DFT results

According to DFT (r2SCAN), the niobium hydride Nb₃H₂ in C2/m (remark: the crystal is unstable) has a decomposition energy per H₂ released of 1.15 eV per molecule.
At the hybrid DFT (HSE06) level, LiCr3O(PO4)3 in P21/m shows a volume per atom of 11.6 Å³ per atom.
At the r²SCAN+rVV10 level, Li2SiO3 in Cmc21 shows a total magnetic moment per atom of 0.00 μB/atom.
According to DFT (r2SCAN), the molybdenum iron phosphide MoFeP in Pnma has a calculated band-gap energy of 0.00 eV.
According to r²SCAN+DMFT at 600 K with a fixed double counting, paramagnetic, intermetallic Mn₃Fe₅ in Cmmm has a DMFT bandgap Eg in the PM phase of 0.0 eV, a maximum instantaneous local moment along a single axis (DMFT) of 2.83 Bohr magnetons and a long-lived local magnetic moment (DMFT) of 2.17 Bohr magnetons.
At the hybrid DFT (HSE06) level, Mn2Fe3Cr(PO4)6 in P1 shows a calculated band-gap energy of 2.02 eV.
According to DFT (r2SCAN), geikielite (magnesium titanate) in R3̄ has a volume per atom of 10.2 Å³ per atom. In the lab, it shows a volume of 10.25 Å³/atom (diffraction).
At the the RPA on the bulk modulus (on r²SCAN's orbitals) level, the magnesium cobalt germanide MgCoGe in P4/nmm shows a bulk modulus in the random-phase approximation of 96 GPa.
At the DFT (r2SCAN) level, the (32̄1̄2) surface plane of hafnium indium nitride Hf₆InN in R3̄ shows a WF of 3.75 eV.
At the DFT (r2SCAN) level, the (03-32) surface of LiMgAlH6 in P321 shows an E_vac − E_VBM of 5.82 eV.
At the DFT (r2SCAN) level, lead sesquioxide(100) surface in P2₁/c shows an E_surf of 0.41 J/m^2.
According to r²SCAN+rVV10, Si₂SeS in P2₁/m has a crystallographic density Dx of 3.41 g/cm³, a decomposition energy ΔEd (compound minus competing phases) of 259 meV per atom, an E_coh per atom of 4.07 eV atom⁻¹ and an electronic DOS g(EF) of 0.04 per eV per atom.
At the rev-vdW-DF2 level, the copper telluride Cu₂Te₃ in C2/m shows a crystallographic density Dx of 7.29 g/cm³, a decomposition energy ΔEd (compound minus competing phases) of 30 meV per atom and an electronic DOS g(EF) of 0.41 per eV per atom.
At the DFT (r2SCAN) level, the calcium titanium oxide CaTi₂O₄ in Cmcm shows a K0 of 195 GPa.
At the r²SCAN+U level, the bismuth cobalt oxide BiCo₂O₆ in P3̄1m shows a total magnetic moment per atom of 0.11 μB/atom.
At the DFT (r2SCAN) level, Cu₂MgSiSeS₃ in Pmn2₁ shows a heat of formation of -0.80 eV atom⁻¹.
At the DFT (r2SCAN) level, the (021) surface of Cu2SiSe3 in Cc (remark: may be polar) shows an E_surf of 0.42 J/m^2.
According to r²SCAN+U, MnAs₂O₄ in P4₂/mbc has a G-modulus of 22 GPa and an E-modulus of 59 GPa.
According to DFT (r2SCAN), intermetallic ScCoSn in Pnma has a crystallographic density Dx of 6.65 g/cm³, a decomposition energy ΔEd (compound minus competing phases) of 22 meV per atom, an E_coh per atom of 4.46 eV atom⁻¹ and an electronic DOS g(EF) of 0.32 per eV per atom.
At the DFT (r2SCAN) level, intermetallic Hf₅CoSn₃ in P6₃/mcm shows a volume per atom of 20.4 Å³ per atom.
According to hybrid DFT (HSE06), arsenic in I4̄3m has a calculated Eg (direct) of 2.80 eV. When As (orthorhombic, Cmce) is measured, the band gap is 0.3 eV (approximate, electrical gap, conductivity vs temperature).
According to DFT (r2SCAN), Sc₂GeTe₄ in C2/m has a crystallographic density Dx of 5.31 g/cm³, a decomposition energy ΔEd (compound minus competing phases) of 53 meV per atom and an E_coh per atom of 4.00 eV atom⁻¹.
At the DFT (r2SCAN) level, the scandium sulfide Sc₅S₇ in P1̄ shows a volume per atom of 20.6 Å³ per atom.
According to DFT (r2SCAN), the barium thorium nitride BaThN₂ in R3̄m has a G-modulus of 58 GPa and an E-modulus of 148 GPa.
At the DFT (r2SCAN) level, the manganese germanide Mn₃Ge₂ in R3̄m shows a G-modulus of 70 GPa and an E-modulus of 159 GPa.
According to hybrid DFT (HSE06), Cu₂ZnSiSe₃S in Cm has a calculated Eg (direct) of 1.78 eV and a calculated Eg (with SOC) of 1.75 eV.
At the DFT (r2SCAN) level, beta-zinc diphosphide in P2₁/c shows a crystallographic density Dx of 3.59 g/cm³, a decomposition energy ΔEd (compound minus competing phases) of -121 meV per atom and an E_coh per atom of 3.08 eV atom⁻¹. As measured, it has a density of 3.55 g/cm³ (β, monoclinic).
At the hybrid DFT (HSE06) level, the lithium titanium nitride Li₂TiN₂ in P3̄m1 shows a calculated band-gap energy of 1.90 eV.
At the DFT (r2SCAN) level, V₄SiTe₄Se₄ in F4̄3m (remark: not an altermagnet) shows a current spin polarization along the optimal direction of 0.00 %, a largest altermagnetic splitting between spin-up and spin-down bands of 0.00 eV and an average AM spin splitting of 0.000 eV.
At the DFT (r2SCAN) level, the europium palladium zinc arsenide Eu₃Pd₃ZnAs₄ in Pmmm shows a total magnetic moment per atom of 0.00 μB/atom.
According to DFT (r2SCAN), intermetallic Hf₃Zr₂Ni₂(112̄) surface in C2/m (spin polarization neglected) has a WF of 3.90 eV.
At the DFT (r2SCAN) level, lanthanum diarsenide in P2₁/c shows a volume per atom of 25.5 Å³ per atom. In the lab, LaAs2 (Cc) shows a volume of 24.90 Å³/atom (295 K, diffraction).